crystal; symmetry; system; functional; remark; result; experiment
Al; P6/mmm, No. 191; -; hybrid DFT (HSE06); -; mean atomic volume 18.6 Å³ per atom; Al (Fm-3m): volume 16.60 Å³/atom (diffraction)
VAu2; Cmcm, No. 63; (001)-plane biaxial strain: -1%; DFT-PBEsol; -; mean atomic volume 15.8 Å³ per atom; unstrained VAu2 (Cmcm): volume 15.93 Å³/atom (diffraction)
Zr6ZnBi2; P-62m; -; hybrid DFT (HSE06); -; "density of electronic states g(E) within roughly 0.2 eV on either side of the Fermi level 0.384 states/eV per atom; GH 62.99 GPa; polycrystalline Young's modulus (Hill) 158.8 GPa; c11 200.8 GPa; c12 76.63 GPa; c13 74.02 GPa"; -
ordered GaAs0.8Sb0.2; R-3m, No. 166; -; PET-OMAD-S (machine-learned potential); -; "GH 23.45 GPa; polycrystalline Young's modulus (Hill) 63.29 GPa; c11 102.6 GPa; c12 51.21 GPa; c13 58.65 GPa; c33 89.87 GPa"; -
Zr4MoN4; I4/m, No. 87; -; DFT (r2SCAN); -; mean atomic volume 12.8 Å³ per atom; -
CaY2Au2AgIn3; Imm2, No. 44; -; DFT-PBEsol; -; mean atomic volume 22.4 Å³ per atom; -
C14H4Se12; P-1, No. 2; lattice fixed to that of C14H4S12; SG4; -; computed electronic band gap 0.38 eV; -
KCdCO3F; P-6m2, No. 187; -; SevenNet-0+D3(BJ) (machine-learned potential); -; formation energy -1.83 eV/atom; -
LiBi; P6_3/mmc, No. 194; -; SevenNet-l3i5 (machine-learned potential); -; mean atomic volume 22.5 Å³ per atom; -
Y4IrNi3; I4/mmm, No. 139; -; mBEEF; -; density of electronic states g(E) within roughly 0.4 eV on either side of the Fermi level 0.606 states/eV per atom; -
Cr3Te2Se2; C2/m, No. 12; -; DFT (r2SCAN); -; magnetization M 1.43 Bohr magnetons per atom; -
ordered Hf0.75Ti0.25O2; R-3m, No. 166; at a pressure of 16 GPa; rSCAN; -; harmonic average of the effective mass of holes over crystal directions 0.748 mₑ; -
MoSeTe; P3m1, No. 156; lattice fixed to that of MnSeTe; hybrid DFT (HSE06); -; computed electronic band gap 0.00 eV; -
AgScSe2; Ama2, No. 40; -; DFT (r2SCAN); -; computed electronic band gap 1.30 eV; -
Na2Zn2BiAs; P-4m2, No. 115; -; DFT-PBEsol; without LO-TO splitting; highest Γ-point phonon frequency 232 cm⁻¹; -
Ti3Ru; Fm-3m, No. 225; -; DFT (r2SCAN); -; "density of electronic states g(E) within roughly 0.2 eV on either side of the Fermi level 0.690 states/eV per atom; average vF 4.211 10⁵ m/s; degree of spin polarisation around EF 2.98 %; structural energy difference relative to the Immm form 71.74 meV atom⁻¹"; -
PbGeSi3; Imm2; -; rSCAN; doubtful: the gap is so narrow that the bands may be crossed or inverted; computed smallest valence-to-conduction band gap at the same k-point 0.544 eV; -
Pb2BiNbO6; R3, No. 146; -; hybrid DFT (HSE06); doubtful: it includes the strain energy of another functional's geometry; formation energy -1.68 eV/atom; -
Nb5O2; I4/mmm, No. 139; -; HSE06+D3(BJ); without LO-TO splitting; highest Γ-point phonon frequency 492 cm⁻¹; -
Pt2NiSi; Fmmm, No. 69; -; DFT-PBEsol; doubtful: the average over energy may be far from the value at the Fermi level itself, and can even change the other way; density of electronic states g(E) within roughly 0.4 eV on either side of the Fermi level 0.506 states/eV per atom; -
TaIr; Pnma; on the lattice of TaCo; DFT (LDA); -; density of electronic states g(E) within roughly 0.2 eV on either side of the Fermi level 0.477 states/eV per atom; -
TiCo4Al3; I4/mmm, No. 139; at a pressure of 6 GPa; DFT-PBEsol; -; "density of electronic states g(E) within roughly 0.2 eV on either side of the Fermi level 0.679 states/eV per atom; degree of spin polarisation around EF 31.62 %; maximum site-projected spin moment 0.200 μ_B"; -
Tl2HgSnS4; C2, No. 5; lattice fixed to that of Cs2HgSnS4; DFT-PBEsol; -; computed electronic band gap 1.60 eV; -
In4N2PAs; Aem2, No. 39; -; PET-MAD-S 1.6 (machine-learned potential); -; energy relative to the Pmm2 ordering -60.32 meV atom⁻¹; -